{"formula": "SnGe2O6", "sg": "C2/c", "xc": "LAK", "calculated bandgap energy [eV]": 3.1}
{"formula": "monoclinic MgP2SnS6", "sg": "#5", "case": "freestanding sheet, 1L", "xc": "HSE06@PBE", "calculated bandgap energy [eV]": 2.6}
{"formula": "wurtzite ZnS", "sg": "#186", "case": "(10-10) facet, d_slab = 13.1 Å", "xc": "PBE0@PBE", "calculated bandgap energy [eV]": 4.2, "experiment": "bulk ZnS (2H, P63mc): band gap = 3.91 eV (2 K, gap at Gamma)"}
{"formula": "MoSSe", "sg": "P3m1", "case": "sheet, 3 layers", "xc": "HSE06@PBE", "calculated bandgap energy [eV]": 1.4, "experiment": "MoSSe (P3m1): optical gap = 1.78 eV (film, 1 layer, 0 K, photoluminescence of the neutral exciton)"}
{"formula": "orthorhombic TiGeSi", "sg": "#43", "case": "(100) facet, d_slab = 7.3 Å", "xc": "MS2", "calculated bandgap energy [eV]": 0.0}
{"formula": "HfZrTi2N4", "sg": "I4/mmm", "case": "(100) surface, 8.8 Å film", "xc": "PBE", "calculated bandgap energy [eV]": 0.0}
{"formula": "monoclinic ZrSn2S4Se2", "sg": "#8", "xc": "PBE+D3(BJ)", "calculated bandgap energy [eV]": 0.5}
{"formula": "orthorhombic Al3As2Sb", "sg": "#44", "xc": "PBE", "calculated bandgap energy [eV]": 1.1}
{"formula": "SnO2", "case": "film with its surfaces parallel to the (001) planes, ~8 Å thick, outermost Sn replaced by Si", "xc": "HSE06", "calculated bandgap energy [eV]": 1.9}
{"formula": "ordered Ni2Ge0.5Si0.5", "case": "film with its surfaces parallel to the (010) planes, roughly 10 angstroms thick, using the ordered phase's crystallographic axes", "xc": "PBEsol", "calculated bandgap energy [eV]": 0.0}
{"formula": "trigonal HfTiVN3", "sg": "#156", "case": "(11-20) facet, d_slab = 7.7 Å", "xc": "r2SCAN+rVV10", "remark": "doubtful", "calculated bandgap energy [eV]": 0.0}
{"formula": "rhombohedral B2NP", "sg": "#160", "case": "(11-20) facet, d_slab = 7.2 Å", "xc": "PBEsol", "remark": "doubtful: the gap is so narrow that the bands may be crossed or inverted", "calculated bandgap energy [eV]": 0.1}
{"formula": "rhombohedral ordered Ga0.5Al0.5Sb", "sg": "#160", "xc": "LAK", "calculated bandgap energy [eV]": 0.9}
{"formula": "orthorhombic SnO", "sg": "#31", "xc": "HSE06@PBE", "calculated bandgap energy [eV]": 2.2, "experiment": "SnO (P4/nmm): band gap = 0.7 eV"}
{"formula": "hexagonal ThRhAl", "sg": "#189", "case": "(10-10) facet, d_slab = 12.3 Å", "xc": "r2SCAN", "calculated bandgap energy [eV]": 0.0}
{"formula": "rhombohedral AuInTe2", "sg": "#160", "case": "(11-20) facet, d_slab = 9.1 Å", "xc": "PBEsol", "calculated bandgap energy [eV]": 0.7}